* cubic Cr$_{3}$B$_{7}$O$_{13}$Cl: r2SCAN+U band gap pressure coefficient 19.1 meV/GPa, theoretical hydrostatic deformation potential of the gap (dE_g/dlnV) -3.27 eV, theoretical slope of the minimum direct gap vs. ln(V/V$_{0}$) -3.36 eV, volume scaling exponent of the magnetic moment 0.08, bulk modulus −V(∂P/∂V) 171 GPa
* PtNi$_{3}$Mg$_{3}$O$_{8}$ in R-3m: r2SCAN+U band gap pressure coefficient -2.4 meV/GPa, theoretical hydrostatic deformation potential of the gap (dE_g/dlnV) 0.39 eV, theoretical slope of the minimum direct gap vs. ln(V/V$_{0}$) -0.46 eV, volume scaling exponent of the magnetic moment -0.01, bulk modulus −V(∂P/∂V) 161 GPa
* Ca$_{2}$PdP$_{2}$O$_{8}$ in C2/m: DFT (r2SCAN) band gap pressure coefficient 13.5 meV/GPa, theoretical hydrostatic deformation potential of the gap (dE_g/dlnV) -1.06 eV, theoretical slope of the minimum direct gap vs. ln(V/V$_{0}$) -1.02 eV, bulk modulus −V(∂P/∂V) 78.7 GPa
* Ge2O3 in R-3: r2SCAN+rVV10 band gap pressure coefficient -149 meV/GPa, theoretical hydrostatic deformation potential of the gap (dE_g/dlnV) 4.27 eV, bulk modulus −V(∂P/∂V) 28.7 GPa
* Eu5SiO4Cl6 in C2/c: DFT (r2SCAN) band gap pressure coefficient 62.0 meV/GPa, theoretical hydrostatic deformation potential of the gap (dE_g/dlnV) -2.65 eV, theoretical slope of the minimum direct gap vs. ln(V/V$_{0}$) -2.65 eV, volume scaling exponent of the magnetic moment 0.00, bulk modulus −V(∂P/∂V) 42.7 GPa
* Ba$_{4}$Te$_{3}$Se in Cmmm: r2SCAN+rVV10 band gap pressure coefficient -55.8 meV/GPa, theoretical hydrostatic deformation potential of the gap (dE_g/dlnV) 1.90 eV, theoretical slope of the minimum direct gap vs. ln(V/V$_{0}$) 1.90 eV, bulk modulus −V(∂P/∂V) 34.1 GPa
* α-KHF$_{2}$ in I4/mcm: DFT (r2SCAN) band gap pressure coefficient 152 meV/GPa, theoretical hydrostatic deformation potential of the gap (dE_g/dlnV) -4.79 eV, theoretical slope of the minimum direct gap vs. ln(V/V$_{0}$) -4.91 eV, bulk modulus −V(∂P/∂V) 31.5 GPa [lab value: bulk modulus = 25.1 GPa (powder)]
* Ba2SrWO6 in Fm-3m: DFT (r2SCAN) band gap pressure coefficient 16.1 meV/GPa, theoretical hydrostatic deformation potential of the gap (dE_g/dlnV) -1.87 eV, theoretical slope of the minimum direct gap vs. ln(V/V$_{0}$) -1.92 eV, bulk modulus −V(∂P/∂V) 116 GPa
* TlHoTe2 in R-3m: r2SCAN+rVV10 (remark: 4f levels left out) band gap pressure coefficient -147 meV/GPa, theoretical hydrostatic deformation potential of the gap (dE_g/dlnV) 5.42 eV, theoretical slope of the minimum direct gap vs. ln(V/V$_{0}$) 3.85 eV, bulk modulus −V(∂P/∂V) 36.9 GPa
* Sc$_{2}$GeO$_{5}$ in C2/c: DFT (r2SCAN) band gap pressure coefficient 30.0 meV/GPa, theoretical hydrostatic deformation potential of the gap (dE_g/dlnV) -4.58 eV, theoretical slope of the minimum direct gap vs. ln(V/V$_{0}$) -4.40 eV, bulk modulus −V(∂P/∂V) 153 GPa
* Mo$_{2}$Mg$_{4}$O$_{9}$ in C2/c: r2SCAN+U band gap pressure coefficient -3.1 meV/GPa, theoretical hydrostatic deformation potential of the gap (dE_g/dlnV) 0.48 eV, volume scaling exponent of the magnetic moment 0.28, bulk modulus −V(∂P/∂V) 155 GPa
* PrO$_{3}$H$_{3}$ in P6$_{3}$/m: DFT (r2SCAN) (remark: 4f levels left out) band gap pressure coefficient 44.7 meV/GPa, theoretical hydrostatic deformation potential of the gap (dE_g/dlnV) -3.02 eV, theoretical slope of the minimum direct gap vs. ln(V/V$_{0}$) -3.02 eV, bulk modulus −V(∂P/∂V) 67.5 GPa
* Zr$_{3}$Rb$_{2}$OF$_{12}$ in R-3m: DFT (r2SCAN) band gap pressure coefficient 46.7 meV/GPa, theoretical hydrostatic deformation potential of the gap (dE_g/dlnV) -2.67 eV, theoretical slope of the minimum direct gap vs. ln(V/V$_{0}$) -2.68 eV, bulk modulus −V(∂P/∂V) 57.2 GPa
* C$_{24}$H$_{30}$O$_{18}$P$_{6}$Tb$_{2}$ in P-1: r2SCAN+rVV10 (remark: 4f levels left out) band gap pressure coefficient -73.5 meV/GPa, theoretical hydrostatic deformation potential of the gap (dE_g/dlnV) 1.28 eV, theoretical slope of the minimum direct gap vs. ln(V/V$_{0}$) 1.23 eV, bulk modulus −V(∂P/∂V) 17.4 GPa
* SmMnO3 in Pnma: r2SCAN+U (remark: 4f levels left out; 4f moments left out) band gap pressure coefficient -42.8 meV/GPa, theoretical hydrostatic deformation potential of the gap (dE_g/dlnV) 6.82 eV, theoretical slope of the minimum direct gap vs. ln(V/V$_{0}$) 6.71 eV, volume scaling exponent of the magnetic moment 0.16, bulk modulus −V(∂P/∂V) 159 GPa [lab value: bulk modulus = 149 GPa (orthorhombic perovskite, 300 K, synchrotron powder XRD in diamond anvil cell)]
* InNaFr$_{2}$Br$_{6}$ in Fm-3m: r2SCAN+rVV10 band gap pressure coefficient 57.9 meV/GPa, theoretical hydrostatic deformation potential of the gap (dE_g/dlnV) -1.25 eV, theoretical slope of the minimum direct gap vs. ln(V/V$_{0}$) -1.25 eV, bulk modulus −V(∂P/∂V) 21.5 GPa
* CuDyS$_{2}$ in Pnma: DFT (r2SCAN) (remark: 4f levels left out) band gap pressure coefficient -15.6 meV/GPa, theoretical hydrostatic deformation potential of the gap (dE_g/dlnV) 1.23 eV, theoretical slope of the minimum direct gap vs. ln(V/V$_{0}$) 0.34 eV, bulk modulus −V(∂P/∂V) 78.7 GPa
* Mg2VWO6 in P1: r2SCAN+U band gap pressure coefficient -7.2 meV/GPa, theoretical hydrostatic deformation potential of the gap (dE_g/dlnV) 1.37 eV, theoretical slope of the minimum direct gap vs. ln(V/V$_{0}$) 0.56 eV, volume scaling exponent of the magnetic moment 0.12, bulk modulus −V(∂P/∂V) 189 GPa
* Pb$_{2}$SiSe$_{4}$ in P2$_{1}$/c: r2SCAN+rVV10 band gap pressure coefficient -184 meV/GPa, theoretical hydrostatic deformation potential of the gap (dE_g/dlnV) 3.72 eV, theoretical slope of the minimum direct gap vs. ln(V/V$_{0}$) 4.04 eV, bulk modulus −V(∂P/∂V) 20.2 GPa
* LiSr3AuO6 in R-3c: DFT (r2SCAN) band gap pressure coefficient 17.1 meV/GPa, theoretical hydrostatic deformation potential of the gap (dE_g/dlnV) -1.74 eV, theoretical slope of the minimum direct gap vs. ln(V/V$_{0}$) -1.38 eV, bulk modulus −V(∂P/∂V) 102 GPa
* BaAsSe$_{2}$F in P-1: r2SCAN+rVV10 band gap pressure coefficient -134 meV/GPa, theoretical hydrostatic deformation potential of the gap (dE_g/dlnV) 3.02 eV, bulk modulus −V(∂P/∂V) 22.5 GPa
* PtSrBaO$_{3}$ in C2/m: DFT (r2SCAN) band gap pressure coefficient 5.9 meV/GPa, theoretical hydrostatic deformation potential of the gap (dE_g/dlnV) -0.59 eV, theoretical slope of the minimum direct gap vs. ln(V/V$_{0}$) 0.96 eV, bulk modulus −V(∂P/∂V) 100 GPa
* AlNi$_{2}$Zr$_{2}$Sb in I-42d: DFT (r2SCAN) band gap pressure coefficient -1.2 meV/GPa, theoretical hydrostatic deformation potential of the gap (dE_g/dlnV) 0.16 eV, theoretical slope of the minimum direct gap vs. ln(V/V$_{0}$) 0.21 eV, bulk modulus −V(∂P/∂V) 132 GPa
* Sn2Ge2O7 in P-1: DFT (r2SCAN) band gap pressure coefficient 49.0 meV/GPa, theoretical hydrostatic deformation potential of the gap (dE_g/dlnV) -4.04 eV, theoretical slope of the minimum direct gap vs. ln(V/V$_{0}$) -3.95 eV, bulk modulus −V(∂P/∂V) 82.5 GPa
* GaLuO$_{3}$ in P6$_{3}$/mmc: DFT (r2SCAN) band gap pressure coefficient 28.5 meV/GPa, theoretical hydrostatic deformation potential of the gap (dE_g/dlnV) -5.46 eV, theoretical slope of the minimum direct gap vs. ln(V/V$_{0}$) -5.70 eV, bulk modulus −V(∂P/∂V) 192 GPa
* Ba2Ru7O18 in P-1: DFT (r2SCAN) band gap pressure coefficient -8.2 meV/GPa, theoretical hydrostatic deformation potential of the gap (dE_g/dlnV) 1.07 eV, theoretical slope of the minimum direct gap vs. ln(V/V$_{0}$) 0.12 eV, volume scaling exponent of the magnetic moment 0.51, bulk modulus −V(∂P/∂V) 130 GPa
* SrIn2S4 in Fddd: r2SCAN+rVV10 band gap pressure coefficient 34.7 meV/GPa, theoretical hydrostatic deformation potential of the gap (dE_g/dlnV) -1.39 eV, theoretical slope of the minimum direct gap vs. ln(V/V$_{0}$) -1.44 eV, bulk modulus −V(∂P/∂V) 40.1 GPa
* AuScGe in F-43m: DFT (r2SCAN) band gap pressure coefficient 8.0 meV/GPa, theoretical hydrostatic deformation potential of the gap (dE_g/dlnV) -0.86 eV, theoretical slope of the minimum direct gap vs. ln(V/V$_{0}$) -8.22 eV, bulk modulus −V(∂P/∂V) 108 GPa
* CaCoSnO4 in Imma: r2SCAN+U band gap pressure coefficient 14.7 meV/GPa, theoretical hydrostatic deformation potential of the gap (dE_g/dlnV) -2.00 eV, theoretical slope of the minimum direct gap vs. ln(V/V$_{0}$) -2.00 eV, volume scaling exponent of the magnetic moment 0.05, bulk modulus −V(∂P/∂V) 136 GPa
* NdKP$_{4}$O$_{12}$ in P2$_{1}$: DFT (r2SCAN) (remark: 4f levels left out) band gap pressure coefficient 73.1 meV/GPa, theoretical hydrostatic deformation potential of the gap (dE_g/dlnV) -3.49 eV, theoretical slope of the minimum direct gap vs. ln(V/V$_{0}$) -3.02 eV, bulk modulus −V(∂P/∂V) 47.8 GPa
* SnHgSe in R3m: r2SCAN+rVV10 band gap pressure coefficient -397 meV/GPa, theoretical hydrostatic deformation potential of the gap (dE_g/dlnV) 4.83 eV, theoretical slope of the minimum direct gap vs. ln(V/V$_{0}$) 4.20 eV, bulk modulus −V(∂P/∂V) 12.2 GPa
* SnHgAg$_{2}$Se$_{3}$S in Cm: r2SCAN+rVV10 band gap pressure coefficient 71.4 meV/GPa, theoretical hydrostatic deformation potential of the gap (dE_g/dlnV) -2.97 eV, theoretical slope of the minimum direct gap vs. ln(V/V$_{0}$) -2.97 eV, bulk modulus −V(∂P/∂V) 41.6 GPa